At the LDA level, Ag2CoAl (Fm-3m) shows a largest local spin magnetic moment μ_spin of 0.531 Bohr magnetons.

At the LAK level, monoclinic ordered Ta₀.₂₅Nb₀.₇₅N (No. 12) (remark: doubtful: it includes the strain energy of another functional's geometry) shows an enthalpy of formation of -1.04 eV/atom.

At the PBEsol+D3 level, tetragonal MgSnO₂ (No. 99) (remark: doubtful: it includes the strain energy of another functional's geometry) shows an enthalpy of formation of -1.83 eV/atom.

At the PBE level, tetragonal FeCu₃Co₄Mn₄Ni₄ (No. 107) shows a magnetization M of 1.31 μB per atom.

At the LDA level, rhombohedral CdTiO₃ (remark: doubtful) shows a reciprocal of the direction-averaged inverse hole effective mass of 1.378 m0.

At the MACE-MPA-0 (machine-learned potential) level, Pb2MgSSe2 (Immm) (+3% biaxial strain in the (010) plane, other dimensions held) shows an energy relative to the unstrained structure of 17.08 meV atom⁻¹ and a direction-averaged in-plane stress σ_ip (positive for tension) of 3.162 GPa.

At the GW (G0W0 from PBE) level, tetragonal SnO₂ (No. 141) (lattice fixed to that of TiO₂) shows a computed smallest valence-to-conduction band gap at the same k-point of 6.396 eV. Experimentally, unstrained SnO2 (rutile, P42/mnm) has a band gap of 3.8 eV (powder, UV-vis-NIR diffuse reflectance).

At the PBEsol level, GeGaSbSe4 (I-4m2) shows an atomic volume of 23.8 Å³/atom.

According to PBEsol, TaW2N3 (I4/mmm) has an enthalpy of formation of -0.46 eV/atom.

At the r2SCAN level, trigonal MgZn₃S₂Se₂ (No. 156) shows an atomic volume of 21.9 Å³/atom.

According to LDA, monoclinic InGaAlSb₃ (No. 8) (remark: doubtful: it includes the strain energy of another functional's geometry) has an enthalpy of formation of -0.08 eV/atom.

At the PET-OMAD-S (machine-learned potential) level, trigonal PbSbAsO₆ (No. 149) (biaxially strained by -1.2% in the (0001) plane) shows an atomic volume of 13.7 Å³/atom.